Simulation summary

compound; space group; case; observed; functional; remark; formation energy [eV/atom]
RhSb2Se8; P-1; -; -; PBEsol; -; -0.16
zirconium tin hafnium oxide (ZrSnHf4O12); I222; -; -; SevenNet-l3i5 (machine-learned potential); -; -2.92
Ge3 Si2 Sn1; Imm2; -; -; LDA; doubtful: it includes the strain energy of another functional's geometry; 0.06
TaW2Si6; C2/m; -; -; r2SCAN; -; -0.33
claudetite I (As2O3); -; -; formation enthalpy = -654.7 kJ/mol (298.15 K, critical compilation of thermochemical measurements); rSCAN; doubtful: it includes the strain energy of another functional's geometry; -1.30
ordered Li2Si0.5Ge0.5O3; Cm; -; -; WC; doubtful: it includes the strain energy of another functional's geometry; -2.26
Br1 Cl5 Ni3; Cm; -; -; rev-vdW-DF2; -; -0.73
AuScSSe; P3m1; -; -; PBE+D3(BJ); -; -0.91
IrBr3; C2/m; sheet, 1 layer; -; SevenNet-0+D3(BJ) (machine-learned potential); -; -0.44
Ge2 Sb1 Sc1 Se5; P3m1; -; -; PET-OMat-S (machine-learned potential); doubtful: it includes the strain energy of another functional's geometry; -0.61
SnSi2CGe2; Cm; -; -; PBEsol+D3(BJ); doubtful: it includes the strain energy of another functional's geometry; 0.27
ordered NaSbTe1.5Se0.5; Pm; -; -; MACE-MPA-0+D3(BJ) (machine-learned potential); -; -0.52
ordered Sc0.6In0.4N; I4/mmm; -; -; PBE; -; -0.97
scandium aluminum nitride (Sc5AlN6); C2/m; -; -; PET-MAD-S 1.6+D3(BJ) (machine-learned potential); -; -2.14
As5 B3 Ga3 N1; P31m; -; -; LDA; doubtful: it includes the strain energy of another functional's geometry; -0.10
ordered GeS0.5Se0.5; P21/m; two-dimensional (2D) nanosheet, 1 layer; -; rev-vdW-DF2; -; -0.19
TiCuAl3; P3m1; -; -; PBEsol; -; -0.13
C1 N2 Nb3; Amm2; -; -; r²SCAN+SOC; doubtful: it includes the strain energy of another functional's geometry; -0.99
tantalum vanadium carbide (Ta2VC3); Immm; -; -; PET-OMat-S (machine-learned potential); -; -0.56
ordered Cs0.5K1.5Ag2TiTe4; Amm2; -; -; r2SCAN; -; -0.84
Au2Ag7In3; Amm2; -; -; r2SCAN; doubtful: it includes the strain energy of another functional's geometry; 0.00
Hf5ZrN6; P-6m2; -; -; PET-OMAD-S (machine-learned potential); -; -1.91
hafnium niobium vanadium nitride (Hf6NbVN8); P2/m; -; -; MACE-MPA-0 (machine-learned potential); -; -1.61
Hf1 N5 Nb1 Ti1 Zr2; Imm2; -; -; revTPSS; doubtful: it includes the strain energy of another functional's geometry; -1.68
ordered Ga0.6Al0.4P0.2Sb0.4As0.4; Cm; -; -; PBE+D3; doubtful: it includes the strain energy of another functional's geometry; -0.30
intermetallic TiAl; C2/m; -; TiAl (P4/mmm): formation enthalpy = -75 kJ/mol, or -0.39 eV/atom; PET-OMat-S (machine-learned potential); -; -0.36
ordered Mg0.75Zn0.25O; Cmmm; -; -; SevenNet-0 (machine-learned potential); -; -2.39
wurtzite GaN; P63mc; -; formation enthalpy = -100 kJ/mol, or -0.54 eV/atom; r2SCAN; doubtful: it includes the strain energy of another functional's geometry; -0.61
In6 S1 Se3 Te2; Cm; -; -; PET-OMat-S (machine-learned potential); doubtful: it includes the strain energy of another functional's geometry; -0.45
Ag2 O24 P6 Te1 Ti3; R3; -; -; MACE-MPA-0 (machine-learned potential); -; -2.35
1T'-MoTe2; -; -; formation enthalpy = -84 kJ/mol (powder, 298.15 K, quoted from O'Hare and Hope); PET-OMAD-S (machine-learned potential); doubtful: it includes the strain energy of another functional's geometry; -0.24
Ag1 Cu1 Ga4 Li2 S8; Amm2; -; -; PBE+D3(BJ); doubtful: it includes the strain energy of another functional's geometry; -0.85